First-principles data

With GGA-PBEsol, we obtain for MnGeO$_3$ ilmenite (-1.5% biaxial strain in the (0001) plane) a largest spin moment on one atom of 4.260 μB, an energy relative to the unstrained cell of 5.418 meV/atom and a mean in-plane stress, positive in tension of -5.462 GPa. In the lab, unstrained MnGeO3 (R-3) shows an ordered moment of 4.6 μB (for Mn, 4.2 K, time-of-flight neutron powder diffraction).
Calculations on HgMn$_3$Se$_3$Te (P3m1, No. 156) (spins ferromagnetic) with HSE yield a largest spin moment on one atom of 4.558 μB.